Computed values

| formula | symmetry | case | theory | remark | result | expt. |
|---|---|---|---|---|---|---|
| tetragonal TiSi$_{3}$O$_{8}$ | #115 | with the lattice vectors of GeSi$_{3}$O$_{8}$ | rSCAN | - | calculated direct band gap 5.025 eV | - |
| RuNbO4 | Cmmm | at 10 GPa | DFT (PBE) | - | magnetization M 0.07 μB/atom | - |
| In4GaSc3N8 | P3m1 | - | r2SCAN meta-GGA | - | average volume per atom 14.7 Å^3/atom | - |
| trigonal PbSi$_{2}$CGe$_{2}$ | #156 | (0001) biaxial strain, ε = +0.8% | DFT-LDA | - | calculated E$_{gap}$ 0.00 eV | - |
| orthorhombic ScTaIn$_{2}$ | #65 | - | PET-OMat-S (machine-learned potential) | - | θ$_{D}$^el 269.6 K | - |
| orthorhombic SrMnPt | #74 | - | SevenNet-0 (machine-learned potential) | not the ground state; without LO-TO splitting | highest Γ-point phonon frequency 212 cm-1 | - |
| monoclinic PtNi$_{3}$GeSi$_{3}$ | #6 | (001) biaxial strain, ε = +1% | DFT (PBE) | - | average volume per atom 13.6 Å^3/atom | - |
| hexagonal VCrN$_{2}$ | #194 | - | DFT (PBE) | doubtful; without LO-TO splitting | highest Γ-point phonon frequency 664 cm-1 | - |
| tetragonal Ba$_{2}$TiRuO$_{6}$ | #123 | (001)-plane biaxial strain: -1.5%, cell clamped out of plane | DFT (PBEsol) | doubtful | largest single-site spin moment (m$_{max}$) 0.101 Bohr magnetons | - |
| SnPt2Se6 | - | sheet, +2% biaxial strain in its plane | DFT (PBE) | - | energy difference ΔE with respect to the unstrained lattice 8.654 meV/atom; mean in-plane 2D stress (positive = tensile) 1.601 N/m | - |
| thortveitite-type magnesium diarsenate | - | - | GW (G₀W₀@PBE) | - | calculated direct band gap 5.619 eV | - |
| orthorhombic Ag$_{4}$In$_{2}$SnSb | #25 | - | DFT-LDA | - | DOS within ~0.2 eV of E$_{F}$ 0.387 states/eV per atom | - |
| orthorhombic Zr$_{4}$HfO$_{10}$ | #71 | - | DFT (PBEsol) | - | conduction-band effective mass 0.79 m_e | - |
| monoclinic Ge$_{4}$Si | #12 | (100) biaxial strain, ε = +1.6% | PET-OMat-S (machine-learned potential) | - | average volume per atom 23.7 Å^3/atom | - |
| InGa3Al2As6 | C2 | +1.8% shear strain between [001] and [010] | DFT-LDA | doubtful: the gap is so narrow that the bands may be inverted | directionally averaged hole effective mass (harmonic mean) 0.057 m_e | - |
| wurtzite InP | P63mc | - | DFT (PBEsol) | - | density 4.782 g cm⁻³; avg. NN distance r$_{NN}$ 2.541 Å; lattice parameter along the a axis 4.146 Å; c-axis length 6.804 Å; average nearest-neighbor distance at the 4-coordinate P site 2.543 Å | InP (F-43m): density 4.81 g/cm³; InP (P63mc): a = 4.142, c = 6.801 Å (nanostructure, X-ray diffraction) |
| orthorhombic In$_{3}$GaAsP$_{3}$ | #25 | - | DFT (PBEsol) | - | heat of formation -0.22 eV/atom | - |
| Cu | Fm-3m | +1.6% uniaxial strain along [110] | DFT (PBE) | - | calculated E$_{gap}$ 0.00 eV | unstrained Cu (Fm-3m): band gap 0 eV (a metal, no gap) |
| Ga2S2Se | P-3m1 | at 1 GPa | r2SCAN meta-GGA | - | calculated E$_{gap}$ 0.00 eV | - |
| tetragonal SrCaTi$_{2}$O$_{6}$ | #121 | - | PBEsol+U | doubtful | directionally averaged hole effective mass (harmonic mean) 1.874 m_e | - |
| tetragonal CdSn$_{2}$CuO$_{4}$ | #99 | - | rev-vdW-DF2 | - | average volume per atom 16.3 Å^3/atom | - |
| hexagonal PtMoTe$_{4}$ | #187 | (0001) biaxial strain, ε = +1% | rev-vdW-DF2 | - | DOS within ~0.2 eV of E$_{F}$ 0.497 states/eV per atom; mean in-plane stress σ$_{∥}$ (positive = tensile) 0.823 GPa | - |
| α-Ti | P63/mmc | - | DFT (PBEsol) | - | density 4.780 g cm⁻³; avg. NN distance r$_{NN}$ 2.835 Å; lattice parameter along the a axis 2.896 Å; c-axis length 4.578 Å; average nearest-neighbor distance at the 12-coordinate Ti site 2.866 Å | density 4.5 g/cm³ (wire), a = 2.95, c = 4.72 Å (α, hcp, phase stable below 880 C) |
| B2 RhAl | Pm-3m | - | PET-OMat-S (machine-learned potential) | - | θ$_{D}$^el 474.7 K | - |